Simulation summary

V$_{2}$Zr$_{2}$C$_{3}$ (C2/m, No. 12) by GGA-PBEsol => energy of formation -0.77 eV/atom
Ni$_{5}$Pd$_{2}$Co$_{5}$ (C2/m, No. 12) by GGA-PBEsol => net moment 1.04 μB/atom
Pb$_{5}$SrTe$_{6}$ (C2/m, No. 12) by r²SCAN => hole mass (harmonic mean over directions) 0.198 m_e
GaNi$_{5}$P (P4/mmm, No. 123), +0.8% equibiaxial strain in (100) by HSE12 => volume 11.2 Å³/atom
Ni$_{3}$CuPt$_{6}$Ru$_{6}$ (Fmm2, No. 42), in the unit cell of Ru$_{6}$Co$_{6}$CuNi$_{3}$ by LDA => density of states within about 0.4 eV of the Fermi level 1.124 states/eV per atom
LaGe (Cmcm, No. 63) by PET-MAD-S 1.6 (machine-learned potential) => volume 26.7 Å³/atom; vs lab value: volume = 26.46 Å³/atom (diffraction)
Ta2Mn4GeSi (P4/mmm) by HSE (remark: doubtful: it relaxed to a cell whose proportions differ from the given one's by over 8%) => calculated band gap 0.00 eV
BiAsS (Pnma, No. 62) by LDA (remark: doubtful: it includes the strain energy of another functional's geometry) => energy of formation -0.17 eV/atom